SCAN run on Ti4FeRu3Al8 in P-43m finished: computed energy band gap = 0.4 eV
PBEsol run on NiPtBi₂ (11-20) surface in No. 164, 4.3-Å-thick slab finished: surface energy γ = 0.6 J m⁻²
HSE06 run on Sc₂V₂As₃PO₁₆ in No. 8 finished: net magnetization = 0.2 μB/atom
SG4 run on Cd₆S₅Se in No. 47 finished: computed E_LUMO − E_HOMO = 0.000 eV
r2SCAN+rVV10 run on BaSbAsO₆ (11-20) surface in No. 149, 7.7-Å-thick slab finished: computed energy band gap = 3.0 eV
PET-MAD-S 1.6 (machine-learned potential) run on Ca4Ag2CN in Amm2 finished: atomic volume = 21 Å³/atom
PBEsol run on RhNi3 in P63/mmc finished: density of electronic states g(E) within roughly 0.2 eV on either side of the Fermi level = 1.627 states/eV per atom, spin polarisation of the electronic states near the Fermi level = -61.53 %, largest on-site spin moment = 0.802 μ_B
LDA run on RbKAgP in No. 11, neutral Ag vacancy defect (Vac_Ag), 32-atom supercell finished: computed width of the largest electronic gap close to EF = 0.968 eV, computed E_LUMO − E_HOMO = 0.000 eV
HSE06 run on fluorite-type nickel disilicide finished: atomic volume = 13 Å³/atom [measured: volume = 13.17 Å³/atom (diffraction)]
r²SCAN run on CuAu-type copper indium sulfide, substitutional Na on the In site (Na_In), 1/8 substitution finished: cell parameter a = 3.941 Å, c lattice constant = 5.498 Å, average distance from the dopant site to its 4 nearest neighbors = 2.622 Å, volume change per atom = 0.621 %
HSE06 run on MnCuGa (10-10) surface in No. 189, 8.1-Å-thick slab finished: E_vac − EF = 4.3 eV
PET-OMAD-S (machine-learned potential) run on CaY2Zn2 in P4/mbm, (101) surface, 11.8 Å film finished: surface energy γ = 0.9 J m⁻²
r2SCAN+D3(BJ) run on Sc₂I₃ in No. 12, neutral Sc vacancy defect (Vac_Sc) (4-fold site), 30-atom supercell (remark: doubtful) finished: total spin magnetic moment of the cell = 3 μ_B
rVV10 run on Pt₁₀Se₁₅STe₄ in No. 1 finished: density of electronic states g(E) within roughly 0.4 eV on either side of the Fermi level = 0.336 states/eV per atom
PBEsol run on InAl₃N₂As₂ in No. 156 finished: elastic stiffness constant C33 = 195.5 GPa, elastic stiffness constant C44 = 34.81 GPa, polycrystalline Poisson's ratio ν (Hill average) = 0.327, empirical-model Hv = 5.778 GPa, longitudinal sound velocity vl (polycrystalline) = 5.791 km s⁻¹, aggregate shear-wave velocity VS = 2.934 km s⁻¹
r²SCAN run on Bi₂Fe₄O₉ in No. 55, substitutional Zn on the Bi site (Zn_Bi), 1/4 substitution (remark: not the ground state) finished: total spin magnetic moment of the cell = 39 μ_B, largest on-site spin moment = 4.022 μ_B